rev-vdW-DF2 gives CF$_{3}$C(O)CO* dissociation to CC(CF$_{3}$)O* + O* at the (211) surface of rhodium a d(O–C) at the transition state for the bond being cleaved of 1.90 Å, a magnitude of the imaginary vibrational wavenumber at the saddle point, slab kept rigid of 415 cm⁻¹, a Q$_{ads}$^TS (Bader, net) of -1.31 e and a ZPE correction to E$_{a}$,fwd of -0.05 eV.
LAK ΔSCF on r2SCAN geometries predicts that an O atom (neighbours Zn at 1.87 Å (which has 3 O), Zn at 1.95 Å (4 O), Ga at 2.04 Å (3 O); 2.96 Å from the defect) at an O vacancy (charge 0; the missing O was bonded to 1 In and 2 Ga; nearest metals Ga at 1.5 Å, In at 1.9 Å, Ga at 2.7 Å, Zn at 3.2 Å and Zn at 3.3 Å) in low-density a-InGaZnO$_{4}$ (ρ = 4.75 g/cm³) (remark: not checked against measurements; a learned potential made the glass) has a XPS chemical shift ΔE$_{b}$ of the O 1s level relative to its mean in the defect-free film of -0.07 eV.
ωB97X-D3(BJ) gives the gas-phase oxidative addition Ru(chd)(CO)2 + H2O → RuH(chd)(OH)(CO)2 (chd: 1,3-cyclohexadiene) an atomic charge of Ru in the first reactant from Hirshfeld population analysis of 0.30 e, a second reactant's reacting O–H bond length of 0.96 Å, a second-reactant Mayer bond order for the O–H bond that undergoes reaction of 1.00 and a net atomic charge of O in the second reactant from Hirshfeld analysis of -0.33 e.
r2SCAN+rVV10 gives initially clean GaN(10-10) with 9.1 adsorbed HF molecules per nm² (A = 0.99 nm² per surface cell) (remark: a rebuilt layer, which a real surface needn't reach) a mean Bader charge before the modification, lifted surface N bonded to 4 H of the added atoms of -1.59 e and an average Bader charge after modification on lifted surface N bonded to 4 added H of -1.14 e.
r2SCAN molecular dynamics gives the recoil ejection of N from the surface of F- and NH-containing amorphous Si$_{3}$N$_{4}$ after atomic rearrangement (1.16 nm² slab at 0 K, N launched at 11.16 eV along the outward normal from 1.35 Å below the top atom, 3 bonds to substrate Si, single run) (remark: a learned potential made the glass) a force pulling the N atom back toward the surface at 4.48 fs of 6.66 eV/Å, a force pulling the N atom back toward the surface at 9.86 fs of 8.48 eV/Å, a force pulling the N atom back toward the surface at 17.83 fs of 2.70 eV/Å, a force pulling the N atom back toward the surface at 28.33 fs of 1.45 eV/Å and a force pulling the N atom back toward the surface at 44.83 fs of 0.39 eV/Å.
r2SCAN meta-GGA gives Rh$_{2}$BaB$_{2}$ [I4/mmm] a lattice constant a of 3.909 Å and a c-axis length of 11.443 Å. As measured, Rh2BaB2 (I4/mmm) has a = 3.915, c = 11.25 Å (diffraction).
r2SCAN meta-GGA gives an Ag substitutional (AgC) in C [Fd-3m] (most stable geometry for each charge state) (remark: the spin is unsure) a relaxation volume of the defect with charge -1, electron chemical potential at the VBM of 14.6 Å³, a relaxation volume for q = -1, E$_{F}$ at the CBM of 13.8 Å³, a change in formation energy per unit tensile biaxial strain in the (001) plane for charge state -1 with the Fermi level at the valence band maximum of -734 meV/%, a strain derivative of the defect formation energy for uniaxial stress along [110] (tensile strain positive), charge state -1, E$_{F}$ at the VBM, minimum over defect orientations of -388 meV/% and a max ∂E$_{form}$/∂ε for [110] uniaxial stress, tension positive, maximum taken over orientations, charge state q = -1, ε$_{F}$ = VBM of -336 meV/%.
RPBE//r2SCAN+rVV10 gives the etch step (*Ge)2(*GeH)GeH + H2O(g) → (*Ge)(*GeH)GeH(OH) + *GeH (H2O breaking the Ge-Ge back bond) on Ge(100)-(2×1), with one H on each dimer atom (1.28 nm² cell) (remark: r2SCAN+rVV10 missed its lab check on barriers) an activation energy from the adsorbed state of 1.69 eV, a saddle-point energy relative to the separated reactants of 1.78 eV, a reverse barrier of 0.70 eV and a highest overall barrier between any state and a later state on the energy profile of 1.78 eV.
ωB97M-V/SMD//B3LYP-D4 gives the aqueous cleavage of the Si-O bond of Si(OH)2-O in the ring Si(OH)2O(SiH2O) (a cluster model of strained SiO2) by HF with H3O⁺ (reactants plus 3 explicit H2O, preformed etchant complex conc. 1 M, associative mechanism) (remark: this method missed its lab check; the change with temperature is unreliable) an activation free energy at 80 °C (largest rise from the reactants or any earlier minimum) of 46.6 kJ mol⁻¹ and a log10 of the reaction rate per bond in 1/s from the Eyring equation at 80 °C with the preassociated etchant complex at 1 M of 6.0.
a collision-limit estimate on PBE0-D3(BJ) gives the gas-phase reaction SbMe2Et → SbMe2 + Et (remark: not checked against measurements) a common logarithm of an upper bound on the high-pressure-limit rate constant in s⁻¹ at 200 °C of -5.6, a common logarithm of an upper bound on the high-pressure-limit rate constant in s⁻¹ at 300 °C of -1.3 and a common logarithm of an upper bound on the high-pressure-limit rate constant in s⁻¹ at 400 °C of 1.7.
CCSD(T)//ωB97X-D3(BJ) gives the polar dissociation of an isolated WF$_{2}$Cl$_{3}$ molecule to WF$_{2}$Cl$_{2}$⁺ and Cl⁻ by electron impact (remark: not checked against measurements) a thermochemical threshold at 0 K of 8.03 eV.
r2SCAN meta-GGA predicts that the tetragonal P42/nmc phase of Hf$_{0.5}$Zr$_{0.5}$O$_{2}$ with La (3.12% of cation sites) and Ga (3.12% of cation sites), charge-balanced by vacancies on 1.56% of the O sublattice (zero stress, one Hf$_{15}$Zr$_{15}$LaGaO$_{63}$ special quasirandom structure (SQS)) (remark: the same calculation in r2SCAN+rVV10 missed its lab check; the tetragonal cell is distorted, and is tetragonal only on average; the cell is held, and may deform if free; linear only in small fields) has a direction-averaged clamped-strain static permittivity of 47.2, a minimum principal value of the static relative permittivity tensor at fixed strain of 19.8, a middle principal static relative permittivity at fixed strain of 46.3 and a maximum principal static dielectric constant, strain-clamped of 75.4.
PBEsol on r2SCAN geometries predicts that an Li atom dissolved interstitially in amorphous Al$_{3}$O$_{3}$N (q = +1 e, averaged over the simulation cells) (remark: not checked against measurements; a learned potential made the glass) has a ΔE‡ for 10 Å migration from the lowest-energy site of 2.05 eV.
transition-state theory on HSE06-D3(BJ)//r2SCAN+rVV10 gives the reaction O-H* + HfCp(NMe2)3 → O-Hf(C5H5)(NMe2)2* + HNMe2 (HfCp(NMe2)3 = (cyclopentadienyl)tris(dimethylamido)hafnium) on amorphous Si$_{2}$N$_{2}$O substrate exposing 1.7 NH$_{2}$, 3.4 OH and 3.4 NH sites per square nanometer (surface cell area 1.18 nm², p = 10 Pa) (remark: r2SCAN+rVV10 missed its lab check on sticking probabilities; its edge-sharing tetrahedra may be unusually reactive; one patch of a glass that a learned potential made; the slab has a lower form) a common logarithm of the net per-site reaction rate in s⁻¹ at 150 °C, competition from other reactions ignored of 4.1, a common logarithm of the net per-site reaction rate in s⁻¹ at 250 °C, competition from other reactions ignored of 4.1, a common logarithm of the net per-site reaction rate in s⁻¹ at 350 °C, competition from other reactions ignored of 3.9 and a common logarithm of the net per-site reaction rate in s⁻¹ at 450 °C, competition from other reactions ignored of 3.3.
a collision-limit estimate on r2SCAN-D4//PBE0-D3(BJ) gives the gas-phase reaction Li(hfac) → Li + hfac (hfac: hexafluoroacetylacetonato) (remark: not checked against measurements) a common logarithm of an upper bound on the high-pressure-limit rate constant in s⁻¹ at 200 °C of -40.0, a common logarithm of an upper bound on the high-pressure-limit rate constant in s⁻¹ at 300 °C of -29.9 and a common logarithm of an upper bound on the high-pressure-limit rate constant in s⁻¹ at 400 °C of -22.9.
rev-vdW-DF2//r2SCAN+rVV10 gives the reaction [C2H3O2]* + MoCp2H2 → H* + [C2H3O2]MoH(C5H5)2* (MoCp2H2 = bis(cyclopentadienyl)dihydridomolybdenum) at a full inhibitor layer of acetic acid (bound by AcOH + OH* → C2H3O2* + H2O; 5.4 per nm²), less one molecule per cell, on a-Al$_{2}$O$_{3}$ with a surface OH coverage of 7.2 per nm² (slab cell with a surface area of 1.11 nm²) (remark: not checked against measurements; from a constrained structure, not a true saddle; one patch of a glass that a learned potential made; the reference layer relaxed to a lower form; the slab has a lower form) a ΔE‡ relative to the separated reactants of 1.46 eV and an activation barrier from the adsorbed state of 2.13 eV.
r2SCAN meta-GGA predicts that a peroxy linkage formed by self-trapped holes (charge state +2) in an amorphous oxide of In and Zn in the atomic ratio 2:1 (charge +2, as a peroxide ion, with O bonded to Zn at 1.99 Å, Zn at 2.03 Å, Zn at 2.07 Å, and O bonded to In at 2.25 Å) (remark: a learned potential made the glass; the holes would rather be in the valence band) has an O–O bond length of 1.511 Å, a highest local vibrational mode frequency of the defect (harmonic, frozen host) of 794 cm⁻¹ and a Bader charge averaged over those O atoms of -0.70 e.
ωB97M-V//ωB97X-D3(BJ) predicts that the gas-phase dissociative electron attachment e⁻ + SiH2MeCl → SiH2Cl⁻ + CH3 (remark: not checked against measurements) has a thermochemical threshold at 0 K of 2.01 eV.
PBE0-D3(BJ)//ωB97X-D3(BJ) predicts that the dissociative attachment of a free electron to SiHClI (gas phase, products SiHI⁻ and Cl) (remark: not checked against measurements) has a thermochemical threshold at 0 K of 1.88 eV.
r2SCAN+rVV10 predicts that the reaction Hf(NEtMe)4 → Hf(NEtMe)3* + NEtMe* (Hf(NEtMe)4 = tetrakis(ethylmethylamido)hafnium) at a full inhibitor layer of acetylacetone (enol) (bound by Hacac → C5H7O2* + ½ H2; 2.5 per nm²), less one molecule per cell, on clean Ru(0001) (slab cell with a surface area of 1.57 nm²) (remark: not checked against measurements; other bonds change too) has a reaction energy from the separated reactants to the adsorbed products of -0.59 eV.
optB88-vdW//rev-vdW-DF2 gives the surface reaction MoO$_{2}$(CH$_{3}$)I* + H* ⟶ MoO$_{2}$I* + CH$_{4}$* on the Mo(321) slab (remark: this method puts whole depositions too far uphill) an energy of reaction with all species adsorbed separately of 0.61 eV.
HSE06 hybrid DFT gives the O–O complex (O$_{i}$–O$_{i}$) in ZrHfO$_{4}$ [Pc] (polar orthorhombic phase, Hf and Zr in alternate (001) planes, charge -1, spin 1/2, about C1 symmetry, nucleus: Hf with 8 O at 2.03 to 2.31 Å, 4.31 Å from the atom with the most spin) (remark: this charge is never the stable one) a net unpaired spin inside the atomic Voronoi polyhedron of 0.016 electrons, an integrated p spin density inside the atomic PAW sphere of 0.002 electrons and a d contribution to the site's PAW-sphere spin magnetisation of 0.013 electrons.
HSE06 hybrid DFT predicts that wurtzite GaN with Zn on 8.33% of the cation sites and Nb on 4.17% of the cation sites (stress-free, one quasi-random Ga42Zn4Nb2N48 cell, single domain) (remark: the same calculation in r2SCAN+rVV10 missed its lab check) has a d$_{33}$ of 3.1 pm/V, a d$_{31}$ of -1.5 pm/V, a d$_{15}$ of -2.9 pm/V and a substrate-clamped piezoelectric response d33,f along c of 2.25 pm/V.
rev-vdW-DF2//r2SCAN+rVV10 predicts that the reaction F(g) → F(surface) on initially clean Cu(110) after adsorption of 11.2 F atoms per nm² (A = 0.72 nm² per surface cell) (remark: r2SCAN+rVV10 missed its lab check; a rebuilt layer, which a real surface needn't reach) has an average reaction energy from zero to this coverage of -3.98 eV.
transition-state theory on ωB97M-V//PBE0-D3(BJ) predicts that the gas-phase reaction Nb(OEt)5 + HF → NbF(OEt)4 + EtOH (remark: not checked against measurements; the reactants first form a complex; a lower saddle may have been missed; the barrier from the reactants' complex may be much higher) has a log10 of the reaction frequency per molecule (s⁻¹) in 100 Pa of co-reactant at 200 °C of 5.5, a log10 of the reaction frequency per molecule (s⁻¹) in 100 Pa of co-reactant at 300 °C of 4.9 and a log10 of the reaction frequency per molecule (s⁻¹) in 100 Pa of co-reactant at 400 °C of 4.5.
r2SCAN meta-GGA predicts that a freestanding [111]-oriented nanowire, 0.49 nm in diameter, of Ta [Im-3m] (3 atoms per unit cell) (remark: not checked against measurements; magnetic here, unlike the bulk, perhaps spuriously) has an excess energy with respect to bulk at 0 K of 2.715 eV atom⁻¹ and a (E − E$_{bulk}$)/A at 0 K (A the nominal surface area) of 2.95 J m-2.
harmonic transition-state theory on rev-vdW-DF2 predicts that the MoSi$_{2}$(10-11) surface reaction MoF$_{3}$* → MoF$_{2}$* + F* (hexagonal crystal structure, Si-terminated slab) (remark: this method missed its lab check on barriers; the saddle has no imaginary mode on a rigid slab; the barrier may be too low, as DFT didn't follow the whole path; the barrier may be far too high, as the path may not begin at the reactant's lowest pose; the path may not begin at the reactant's pose) has a log10 of the site-normalized backward rate constant in s⁻¹ at unit coverages, 300 °C of 2.6.
r2SCAN+rVV10 gives single Mo atom on freestanding graphene with a H-terminated four-atom hole (one C and its three neighbours), one H on each of 6 rim atoms (remark: this method missed its lab check; a lower state that displaces an atom of the sheet isn't counted) an E$_{bind}$ at the most favourable binding site, free-atom reference, positive when bound of 1.55 eV, an E$_{f}$ at the lowest-energy site (μ_Mo = bulk Mo) of 4.44 eV and a relative energy of the deepest site (zero: adatom on pristine sheet) of -1.26 eV.
r2SCAN+rVV10 gives the reaction Li* + F* + CH3CN(g) → Li vacancy + LiF(CH3CN)(g) at a top Li atom (originally bonded to 5 F) on LiF(100) (1.18 nm² cell) (remark: not checked against measurements) an energy change of the overall reaction per etched atom of 3.35 eV.
r2SCAN+rVV10//rev-vdW-DF2 gives the reaction SiH3N(CH3)2* → SiH2N(CH3)2* + H* on Ni-terminated δ-Ni2Si(100) (axes b < a < c) precovered with 1.3 iPr-amd per nm² (1.57 nm² cell, iPr-amd: N,N'-diisopropylacetamidinate) (remark: the same calculation in rev-vdW-DF2 missed its lab check on clean surfaces' barriers; the layer rearranges into a higher form than its reference, and a lower one may exist; the clean surface's cell may differ in width) a ΔΔE_TS (covered − clean, each vs. gas phase) of 0.61 eV.
transition-state theory on r2SCAN+rVV10 gives bis(tert-butylimido)bis(dimethylamido)molybdenum adsorbed on a full inhibitor layer of ethanol (bound by EtOH → C2H5O* + ½ H2; 6.7 per nm²) on clean W(110) (surface cell area 1.48 nm², p = 10 Pa) (remark: not checked against measurements; with estimated vibrations) a log10 of the equilibrium site occupancy (fraction of sites) by the intact molecule at 250 °C, neglecting reactions of -8.9.
r2SCAN+rVV10 gives butylamine adsorbed on amorphous SiO2 with 4.1 OH per nm² (1.45 nm² cell) (remark: one patch of a glass that a learned potential made; the slab has a lower form) a nearest-neighbour distance from the molecule's N to surface H of 1.41 Å, a nearest-neighbour distance from the molecule's H to surface O of 2.00 Å and a net Bader charge of the adsorbed molecule of 0.15 e.